First-principles data

Calculations on orthorhombic Sc$_4$S$_3$ (No. 65) with r²SCAN+rVV10 yield a G-modulus of 56 GPa and a modulus of elasticity of 140 GPa.
With r2SCAN, we obtain for Ra4Sn4O11 (Amm2) a formation enthalpy of -2.28 eV atom⁻¹.
Calculations on the triclinic ZnGa$_3$ON$_3$ (1$\bar{2}$0) surface (No. 1) with r²SCAN+rVV10 yield a surface energy of 1.77 J/m².
With r²SCAN+rVV10, we obtain for rhombohedral Sb$_8$Se$_3$ (No. 166) a volume of 29.2 Å3/atom.
With r2SCAN, we obtain for Ba3Fe2O6 (P21/c) an average surface energy γ$_{avg}$ of the Wulff particle of 0.66 J/m², a relative area of the most exposed facet family in the Wulff construction of 32 %, a flatness of the minimum-surface-energy crystal shape of 1.193, an elongation of the crystal's equilibrium form of 1, a Wulff shape sphericity Ψ of 0.90 and a formation energy of a 5 nm nanoparticle of -2.328 eV atom⁻¹.
Calculations on ZnSe with r²SCAN+rVV10 yield a net magnetization of 0.00 μB/atom.
With r2SCAN, we obtain for the hexagonal SrPt$_3$Cu$_2$ (21$\bar{3}$1) surface (No. 191) a surface energy of 1.59 J/m².
Calculations on K2GeTe4 (P21/c) with r2SCAN yield a volume of 38.5 Å3/atom. In experiments on it, the volume is 37.42 Å³/atom (diffraction).
Calculations on triclinic LiSrHf$_7$O$_{16}$ (No. 1) with PBE0 yield a volume of 12.5 Å3/atom.
Calculations on the monoclinic Er$_2$Si$_2$O$_7$ (010) surface (No. 14) with r2SCAN yield a surface energy of 1.24 J/m².
With r2SCAN, we obtain for ZnRuO4 (P2/c) a formation enthalpy of -1.12 eV atom⁻¹.
With r²SCAN+rVV10, we obtain for cubic Lu$_3$SnC (No. 221) a volume of 20.9 Å3/atom.
With r²SCANh, we obtain for monoclinic FeO (No. 15) a computed smallest direct band-gap energy E$_g$,dir of 1.81 eV and a ρ$_{calc}$ of 5.95 g cm⁻³. When FeO (Fm-3m) is measured, the density is 5.8 g/cm³ (293 K).
With r²SCAN+rVV10, we obtain for monoclinic K$_2$(BF$_4$)F$_2$ (No. 8) a volume of 14.0 Å3/atom.
With r2SCAN, we obtain for LaMg5Zn2 (Immm) a G-modulus of 26 GPa and a modulus of elasticity of 67 GPa.
With r2SCAN, we obtain for the trigonal ZnAl$_2$ (01$\bar{1}$2) surface (No. 164) a workfunction of 4.11 eV.